Calculated properties

| crystal | symmetry | functional | mass per unit volume [g cm⁻³] | average nearest-neighbor distance [angstrom] | a [angstrom] | avg. NN distance at the Au site (8 neighbors) [angstrom] | measured |
|---|---|---|---|---|---|---|---|
| half-Heusler AuMgSn | F-43m | r2SCAN | 8.449 | 2.789 | 6.441 | 2.789 | a = 6.41 Å (diffraction) |